Calculated properties

According to PET-OMat-S (machine-learned potential), TiNbC$_2$ [R-3m, rhombohedral] has an atomic volume of 10.8 Å3/atom. According to PET-MAD-S 1.6 (machine-learned potential), SrCaSn$_2$O$_6$ [Fm-3m, cubic] (at p = 2.5 GPa) has an atomic volume of 13.0 Å3/atom. According to GGA-PBEsol, Ti$_3$MoSi$_2$C$_6$ [C2, monoclinic] ((001)-plane biaxial strain: -2%) has an atomic volume of 11.8 Å3/atom. At the PET-OMat-S (machine-learned potential) level, In$_2$Ga$_3$AlAs$_6$ [Cm, monoclinic] (+2% [100] uniaxial strain) shows an atomic volume of 25.9 Å3/atom. At the SevenNet-0 (machine-learned potential) level, bcc Ni shows an atomic volume of 10.9 Å3/atom. In the lab, Ni (Fm-3m) shows a volume of 10.94 Å³/atom (293 K, diffraction). According to MS2, GaP [P-6m2, hexagonal] has an atomic volume of 17.4 Å3/atom. In experiments on GaP (F-43m), the volume is 20.24 Å³/atom (diffraction). According to SevenNet-0 (machine-learned potential), Zr2NbN3 [I4/mmm] (+1% uniaxial strain along [001]) has an atomic volume of 12.0 Å3/atom. According to GGA-PBE, InAlN$_2$ [Pna2$_1$, orthorhombic] has an atomic volume of 13.1 Å3/atom. According to GGA-PBE, trigonal BaSi$_2$ has an atomic volume of 25.5 Å3/atom. In experiments on it, the volume is 25.20 Å³/atom (diffraction). At the GGA-PBE level, Ni$_3$HgO$_4$ [Pm-3n, cubic] shows an atomic volume of 10.6 Å3/atom. At the GGA-PBEsol level, HfSnS$_4$ [Cmmm, orthorhombic] (at p = 1 GPa) shows an atomic volume of 22.4 Å3/atom. At the GGA-PBE level, tetragonal CaTiO3 [I4/mcm] (-2% biaxial strain in the (001) plane) shows an atomic volume of 11.1 Å3/atom. Experimentally, unstrained CaTiO3 (I4/mcm) has a volume of 11.76 Å³/atom (298 K, diffraction).